{"formula": "epsilon-FeSi", "sg": "P213", "case": "[110] axis strained uniaxially by +3%", "xc": "GGA-PBEsol", "energy relative to the unstrained structure [meV per atom]": 10.61, "uniaxial tensile stress (negative in compression) [GPa]": 10.38}
{"formula": "CoNi2RuSi8", "sg": "R-3m", "case": "pressure: 6 GPa", "xc": "HISS", "calculated electronic band gap [eV]": 0.00}
{"formula": "I", "sg": "I4/mmm", "xc": "GW (G0W0@PBE)", "calculated electronic band gap [eV]": 0.00, "experiment": "I (Cmce): band gap = 1.3 eV"}
{"formula": "Al3GaInO8", "sg": "Cm", "xc": "LAK", "remark": "doubtful: the average over energy may be far from the value at the Fermi level itself, and can even change the other way", "density of electronic states g(E) within roughly 0.4 eV on either side of the Fermi level [states/eV per atom]": 0.410}
{"formula": "ordered Cu2Zn0.5Hg0.5GeSSe3", "sg": "Cm", "case": "(001) plane strained biaxially by +3%", "xc": "r2SCAN meta-GGA", "lattice constant a [Å]": 11.34, "b-axis lattice constant [Å]": 8.182, "lattice constant c [Å]": 7.736, "calculated density [g/cm3]": 5.566, "avg. NN distance r_NN [Å]": 2.372, "shortest Zn–neighbor distance in the first coordination shell [Å]": 2.404}
{"formula": "C2H3N", "sg": "P21/c", "case": "pressure: 1.5 GPa", "xc": "HSE06+D3(BJ)", "calculated electronic band gap [eV]": 8.13}
{"formula": "zeta′-Au5Sn", "case": "(0001) plane strained biaxially by +3%", "xc": "HSE06 hybrid DFT", "mean atomic volume [Å³/atom]": 18.7, "experiment": "unstrained Au5Sn (R32): volume = 17.88 Å³/atom (diffraction)"}
{"formula": "Ga3Hf2", "sg": "Cmcm", "xc": "GGA-PBEsol", "longest Hf–X distance (X = first-shell neighbor) [Å]": 3.091}
{"formula": "C4Ge3Pb3", "sg": "R3m", "xc": "GGA-PBEsol", "mean atomic volume [Å³/atom]": 17.2}
{"formula": "Cd2Mg4S5Se", "sg": "P3m1", "case": "[11-20], [0001] shear strain component = +4.5%", "xc": "PBE0", "calculated electronic band gap [eV]": 2.97}
{"formula": "InNiSe8Ti4", "sg": "F-43m", "xc": "GGA-PBEsol", "magnetic moment [Bohr magnetons per atom]": 0.13}
{"formula": "C8H6S2", "sg": "P21/c", "xc": "r²SCAN+D3(BJ)", "softest optical mode frequency at q = 0 (negative if unstable) [cm^-1]": 35.51}
{"formula": "MoO8V2", "sg": "P1", "case": "ordered Cm structure", "xc": "r2SCAN meta-GGA", "remark": "doubtful: a label or description may not fit the structure that was computed", "energy relative to the Cmm2 ordering [meV per atom]": 14.78}
{"formula": "LaMn2NSi", "sg": "Cmcm", "case": "+1.5% strain along [100], no Poisson relaxation", "xc": "r2SCAN meta-GGA", "remark": "doubtful: the gap is so narrow that the bands may be crossed or inverted", "calculated electronic band gap [eV]": 0.09}
{"formula": "Ge2NpRh2", "sg": "I4/mmm", "case": "[001] axis strained uniaxially by +1.5%", "xc": "GGA-PBEsol", "magnetic moment [Bohr magnetons per atom]": 0.83}
{"formula": "HfTaW4", "sg": "C2/m", "xc": "N12", "calculated electronic band gap [eV]": 0.00}
{"formula": "H8HfSr2", "sg": "C2/m", "xc": "r2SCAN meta-GGA", "calculated density [g/cm3]": 4.293, "avg. NN distance r_NN [Å]": 2.030, "lattice constant a [Å]": 10.38, "b-axis lattice constant [Å]": 7.290, "lattice constant c [Å]": 3.778, "β angle of the conventional unit cell [degrees]": 101.7}
{"formula": "Cr3Se2Te2", "sg": "C2/m", "xc": "GGA-PBEsol", "density of electronic states g(E) within roughly 0.2 eV on either side of the Fermi level [states/eV per atom]": 0.499, "spin polarization around the Fermi energy [%]": 79.23, "Hill shear modulus [GPa]": 27.83, "VRH Young's modulus [GPa]": 70.53, "maximum local spin moment [μ_B]": 3.411, "Poisson's ratio ν_H in the Hill approximation": 0.267}
{"formula": "Mg3Pb3Cu4In4", "sg": "Cm", "case": "Cm order with 88% unlike pairs", "xc": "PET-OMAD-S (machine-learned potential)", "mean atomic volume [Å³/atom]": 20.8}
{"formula": "AuGe4", "sg": "Ccce", "case": "(010) plane strained biaxially by +1.2%", "xc": "optB88-vdW", "density of electronic states g(E) within roughly 0.2 eV on either side of the Fermi level [states/eV per atom]": 0.406}
{"formula": "C2NbW", "sg": "Pmm2", "case": "+3% strain along [100], no Poisson relaxation", "xc": "PET-OMAD-S (machine-learned potential)", "energy relative to the unstrained structure [meV per atom]": 19.80, "uniaxial tensile stress (negative in compression) [GPa]": 19.11}
{"formula": "Cu2O5Sr2", "sg": "Pbam", "xc": "HSEsol", "mean atomic volume [Å³/atom]": 11.9}
{"formula": "PbS2", "sg": "P21/c", "xc": "rVV10", "remark": "without LO-TO splitting", "ω_max(Γ) [cm^-1]": 452}
{"formula": "CuGe2MnSr", "sg": "F222", "case": "ordered I-4m2 structure", "xc": "HSEsol", "magnetic moment [Bohr magnetons per atom]": 0.80}
{"formula": "PdCrO4", "sg": "Cmmm", "case": "spins up-up-down", "xc": "AM05", "magnetic moment [Bohr magnetons per atom]": 0.08}
{"formula": "AgAu2Bi2In", "sg": "P-4m2", "case": "lattice fixed to that of AgAu2InSb2", "xc": "GGA-PBEsol", "density of electronic states g(E) within roughly 0.2 eV on either side of the Fermi level [states/eV per atom]": 0.365, "elastic stiffness c11 [GPa]": 111.9, "elastic stiffness c12 [GPa]": 116.4, "elastic stiffness c13 [GPa]": 98.06, "elastic stiffness c33 [GPa]": 125.2, "elastic stiffness c44 [GPa]": 8.11}
{"formula": "Cu3MnNiPd4", "sg": "Fmm2", "case": "pressure: 2 GPa", "xc": "GGA-PBEsol", "magnetic moment [Bohr magnetons per atom]": 0.51}
{"formula": "Co2N", "sg": "Pnnm", "xc": "SevenNet-l3i5 (machine-learned potential)", "bulk modulus [GPa]": 269}
{"formula": "CSe2", "sg": "P42/mnm", "case": "relaxed from P42/mnm", "xc": "HISS+SOC", "calculated electronic band gap [eV]": 3.09}
{"formula": "calcium titanate-type Al2MgO4", "xc": "r2SCAN meta-GGA", "longest Al–X distance (X = first-shell neighbor) [Å]": 1.974}
{"formula": "CoMn2Pd9", "sg": "I4/mmm", "case": "I4/mmm chemical order, 56% hetero-pairs", "xc": "r2SCAN meta-GGA", "density of electronic states g(E) within roughly 0.4 eV on either side of the Fermi level [states/eV per atom]": 0.774, "spin polarization around the Fermi energy [%]": -29.28, "maximum local spin moment [μ_B]": 4.082}
{"formula": "Hf9Pd11", "sg": "I4/m", "case": "on the lattice of Hf9Ni11", "xc": "GGA-PBEsol", "density of electronic states g(E) within roughly 0.4 eV on either side of the Fermi level [states/eV per atom]": 0.706}